First-principles data

Compound & Space group & System & Theory & Remark & Result & lab value \\
\hline
Ca3Mg2O2N2 & R-3m & temperature: 300, grain: 20 & Boltzmann equation in PET-MAD, on a structure that the potential relaxed and DFT didn't & - & direction-averaged lattice thermal conductivity at 300 K from the phonon BTE with a machine-learning interatomic potential 9.58 W/m·K; phonon thermal conductivity in the direction of highest conductivity at 300 K from Boltzmann transport calculations with an ML potential 10.77 W/m·K; smallest eigenvalue of κ_lat (ML potential, phonon BTE, T = 300 K) 7.21 W/m·K; κL,max/κL,min at 300 K (MLIP, BTE) 1.49; isotropic average of κl at 300 K in the absence of isotopic disorder (MLFF-based Boltzmann transport calculation) 9.76 W/m·K; mean relative phonon linewidth at 300 K (BTE, machine-learning potential) 1.99 % & - \\
Cd1 Cs2 Sn1 & P42/m & - & G0W0@r²SCAN & - & electron energy at the onset of rapid impact ionization from G0W0 2.3 eV; G0W0 electron lifetime at 15 eV above the CBM 0.46 fs; calculated G0W0 band gap used for the impact ionization rates 1.16 eV & - \\
Ac1 H1 O1 & F-43m & - & DFT-HSE06 & - & calculated bandgap energy 4.86 eV & - \\
ZnAs2 & C2/c & (10-1) surface & DFT-r2SCAN & - & specific surface energy 0.56 J m⁻² & - \\
Ba2 N2 Zn1 & I4/mmm & temperature: 600, bands: hse06, carriers: holes, doping: 19 & r²SCAN's bands fitted to HSE06's (with spin-orbit coupling) & - & bandgap of the input band structure (HSE06 with SOC) 1.21 eV & - \\
Ca4 O6 Pt1 & R-3c & - & DFT-r2SCAN & - & net magnetization 0.00 μ_B/atom & - \\
BN & F-43m & no spin & DFT-HSE06 & - & calculated bandgap energy 5.81 eV & BN (zincblende, F-43m): band gap = 6.36 eV (298 K) \\
O5 Ti3 & C2/m & - & DFT-r2SCAN & - & bulk modulus 188 GPa & - \\
KMgPO4 & Pna21 & - & DFT-r2SCAN & - & ion-clamped dielectric constant 2.27; lowest zone-center optical phonon frequency -44 1/cm; highest zone-centre phonon wavenumber with the longitudinal-optical (LO) correction 1182 1/cm & - \\
Ba3 Nb6 O26 Si4 & P31m & - & DFT-r2SCAN & - & shear modulus μ 68 GPa; Young's modulus of elasticity 163 GPa & - \\
Ca6 N2 Pb1 Se1(221) surface & Fm-3m & - & DFT-r2SCAN & - & specific surface energy 1.08 J m⁻² & - \\
TaB2 & I41/amd & - & DFT-r2SCAN & - & bulk modulus 321 GPa & TaB2 (AlB2-type hexagonal, P6/mmm): bulk modulus = 336.3 GPa (powder, equation of state from high-pressure X-ray diffraction) \\
alpha-Mg3Sb2 & - & temperature: 300 & derived from AMSET without the carriers' screening of phonons (r²SCAN's bands fitted to HSE06's, with spin-orbit coupling), and from the phonons' Boltzmann equation (r²SCAN) & - & peak p-type ZT at 900 K with the lattice thermal conductivity scaled from 300 K 0.7 & - \\
Ti5PS4 & P-6m2 & - & DFT-PBEsol & - & formation enthalpy -1.53 eV/atom & - \\
Ag2 Mg1 Si1 Te4 & Pnma & - & DFT-r2SCAN & - & net magnetization 0.00 μ_B/atom & - \\
Al1 Mo2 Nb1 & Ama2 & - & DFT-r2SCAN & - & atomic volume 15.8 Å³/atom & - \\
O9 Ta2 Ti2(10-1) surface & P2/m & - & DFT-r2SCAN & - & specific surface energy 0.84 J m⁻² & - \\
Ga1 O4 V1 & Pc & - & a learned potential, harmonic, on a structure that the potential relaxed and DFT didn't & - & minimum optical mode frequency at Γ from a machine-learning force field (MLFF, imaginary modes negative) 62 1/cm; maximum phonon frequency at Γ from a machine-learned interatomic potential (no NAC) 1012 1/cm; phonon ω_min over cell-doubling q (ML potential, < 0 if imaginary) 11 1/cm; MLIP minimum phonon frequency ω_min (negative if imaginary, otherwise 0) 0 1/cm; MLIP maximum phonon frequency 1030 1/cm; mean phonon frequency ⟨ω⟩ (MLIP) 412 1/cm & - \\
Ca2 Fe1 H6 Pd1 & P4/mmm & - & DFT-r2SCAN & the magnetic order is undecided & maximum atomic magnetic moment μ_max 0.68 μ_B; magnetic polarization J 0.09 T; abs(P(EF)) 54 %; min(E_non-FM) − EFM -5 meV per magnetic atom & - \\
Au2 Sn1 & P-3m1 & - & r²SCAN+rVV10 & - & net magnetization 0.00 μ_B/atom & - \\
Ba2TiO4 & P21/c & temperature: 300 & r²SCAN+U & - & κL along c at 300 K (r2SCAN+U, phonon BTE) 1.09 W/m·K & - \\
Ca1 Na6 O8 Pd1 Sc2 & P-1 & - & r²SCAN+rVV10 & - & formation enthalpy -2.33 eV/atom & - \\
CrNbO4 & I41md & - & r²SCAN+U & - & density 5.30 g cm⁻³; energy above the convex hull of competing phases 8 meV atom⁻¹ & - \\
IrAsTe & P213 & temperature: 300 & r²SCAN+rVV10 & - & κL along c at 300 K (r2SCAN-BTE) 21.89 W/m·K & - \\